- B3P2As in Imm2: rev-vdW-DF2 v_L (polycrystal) 9.620 km/s, transverse acoustic velocity v_T in polycrystalline form 6.291 km/s, Θ_D (elastic) 886.0 K
- zincblende InSb: optB88-vdW (remark: doubtful) G_H 18.55 GPa, VRH Young's modulus 47.89 GPa, stiffness matrix element C11 54.66 GPa, stiffness matrix element C12 29.91 GPa, stiffness matrix element C44 24.34 GPa, Hill-averaged Poisson ratio 0.291 [experiment: shear modulus = 23 GPa (isotropic average), Young's modulus = 61.9 GPa (zincblende, isotropic polycrystal average), C11 = 64.72 GPa (single crystal, 300 K), C12 = 37.35 GPa (zincblende, 298 K), C44 = 31.11 GPa (298 K), Poisson's ratio = 0.298 (isotropic average of measured elastic constants)]
- HfZrVN3 in Imm2, (001) plane strained biaxially by +1%: GGA-PBE theoretical bandgap 0.00 eV
- Ge2NBr in Pmn2_1: rev-vdW-DF2 ρ 5.135 g/cc, mean nearest-neighbour distance 2.177 Å, unit-cell edge length a 3.464 Å, unit-cell parameter b 10.63 Å, c-axis length 4.201 Å, ⟨d⟩ from the Br site to its 2 NNs 2.668 Å
- Hg3ZnTe4 in Cmmm: r2SCAN meta-GGA theoretical bandgap 0.00 eV
- Na2FeO3 in Cmc2_1, (001) plane strained biaxially by +0.5%: GGA-PBEsol average volume per atom 14.0 Å³/atom
- Cr3CoAs4 in P2/m: GGA-PBEsol average volume per atom 14.8 Å³/atom
- Mg2HgZnO4 in I4mm: GGA-PBEsol density of states within about 0.4 eV of the Fermi energy 0.070 states/eV per atom
- AlTaO4 in C2/m, (001) plane strained biaxially by -3%: GGA-PBE (remark: doubtful) directionally averaged hole effective mass (harmonic mean) 2.401 m₀
- ZnAl in R-3m: PET-MAD-S 1.6 (machine-learned potential) enthalpy of formation 0.02 eV atom⁻¹
- SnSi3Ge4 in P-43m: GW (G0W0@PBEsol) theoretical lowest direct bandgap 0.663 eV
- Ge2Sb4SeTe7 in Cm, under uniaxial strain of -2.4% in the [010] direction: r²SCAN+rVV10 average volume per atom 30.3 Å³/atom